DFT results

Within PBEsol, La3Zn2Si [P4/mmm] is found to have a B0 of 55 GPa. Sr4Sn2SiGe3 [#8] was studied in PBEsol, where its B0 equals 45 GPa. Be2Zn2Te3Se [C2] was studied in PET-MAD-S 1.6 (machine-learned potential), where its B0 equals 54 GPa. Ir3Ge [#140] was studied in r2SCAN, where its B0 equals 305 GPa. In experiments on NbAs (I41md), the bulk modulus is 179.6 GPa (tetragonal, powder, 300 K, high-pressure XRD). NbAs (niobium monoarsenide) [#109] was studied in r2SCAN, where its B0 equals 172 GPa. Hf2Zr8CuAu [#139] was studied in SevenNet-0 (machine-learned potential), where its B0 equals 101 GPa. Sr2PtTeO6 [C2/m] was studied in PBEsol, where its B0 equals 123 GPa. CdHg5Se2Te4 [#8] was studied in MACE-MPA-0 (machine-learned potential), where its B0 equals 37 GPa. Ca2IrInN [#123] was studied in PET-OMat-S (machine-learned potential), where its B0 equals 74 GPa. Within MACE-MPA-0 (machine-learned potential), Rh2AlSi2 [P-3m1] is found to have a B0 of 184 GPa. Within Stillinger-Weber (force field), Cd5HgZn2Se8 [#156] is found to have a B0 of 57 GPa. AlGa3O6 [#8] was studied in PBEsol, where its B0 equals 175 GPa.